DFT results

When a sheet of zirconium tin platinum selenide Zr$_{2}$SnPtSe$_{8}$ is calculated with HSE06@PBE, the computed E$_{g}$^dir is 0.927 eV.
When the cesium lithium cobalt fluoride Cs$_{2}$LiCoF$_{6}$ in R-3m ((0001) plane strained biaxially by -1%) is calculated with PBEsol, the out-of-plane strain normal to (0001) is 0.613 %.
When the barium tin arsenide Ba$_{3}$Sn$_{2}$As$_{4}$ in P2$_{1}$/c (+1.2% axial strain in the [001] direction) is calculated with PET-MAD-S 1.6+D3(BJ) (machine-learned potential), the strain energy E$_{s}$ is 0.677 meV per atom and the uniaxial stress (tension positive) is 0.586 GPa.
When BeSeO4 in I-4 is calculated with MACE-MPA-0 (machine-learned potential), the bulk modulus B$_{0}$ is 34 GPa.
We ran r2SCAN+D3(BJ) on Mo$_{4}$SSe$_{7}$ in Pm and found that its shortest S–neighbor distance in the first coordination shell is 2.404 Å and its maximum distance from S to its first-shell neighbors is 2.413 Å.
When the gallium aluminum oxide GaAlO$_{3}$ in Pmn2$_{1}$ ((001) plane strained biaxially by +1%) is calculated with PBEsol, the strain energy E$_{s}$ is 0.652 meV per atom and the direction-averaged in-plane stress σ$_{ip}$ (positive for tension) is 1.353 GPa.
We ran PBE on the cadmium manganese telluride CdMnTe$_{2}$ in Cm (uniaxial strain ∥ [100]: +3%, transverse dimensions constant) and found that its CBM effective mass is 0.13 m_0.
When InGaSe2 in I222 (+2.4% biaxial strain in the (001) plane) is calculated with PBEsol, the volume per atom is 25.1 A^3/atom.
When rock-salt calcium telluride is calculated with LAK, the computed E$_{gap}$ is 2.20 eV. When it is measured, the optical gap is 4.1 eV.
We ran vdW-DF-C09 on the Ti-Ta-Al compound TiTa$_{2}$Al$_{9}$ in Fmmm ((001) plane strained biaxially by +0.5%) and found that its mean density of states in a window of roughly ±0.4 eV centred on E$_{F}$ is 0.266 states/eV per atom.
We ran MACE-MPA-0 (machine-learned potential) on the tin lead silicide Sn$_{2}$PbSi in R3m (+1% axial strain in the [0001] direction) and found that its volume per atom is 32.9 A^3/atom.
We ran PBEsol on NbMoN2 in P-3m1 and found that its enthalpy of formation is -0.92 eV atom⁻¹.
We ran GFN1-xTB (tight binding) on the hafnium titanium oxide HfTi$_{3}$O$_{8}$ in Cm ((001) plane strained biaxially by -2.4%) and found that its strain energy E$_{s}$ is 11.04 meV per atom and its direction-averaged in-plane stress σ$_{ip}$ (positive for tension) is -6.812 GPa.
When Sc2Ni2SnSe in R3m is calculated with PET-OMat-S (machine-learned potential), the G$_{VRH}$ is 48.08 GPa, the Hill-averaged Young's modulus is 123.2 GPa, the elastic stiffness constant C$_{11}$ is 157.8 GPa, the elastic stiffness constant C$_{12}$ is 67.66 GPa, the elastic stiffness constant C$_{13}$ is 55.49 GPa and the elastic stiffness constant C$_{33}$ is 173.5 GPa.
We ran PET-MAD-S 1.6 (machine-learned potential) on LiCu3 in I4/mmm (-1% biaxial strain in the (110) plane) and found that its volume per atom is 11.4 A^3/atom.
We ran PBE on WNbSi4 in Cmmm and found that its enthalpy of formation is -0.41 eV atom⁻¹.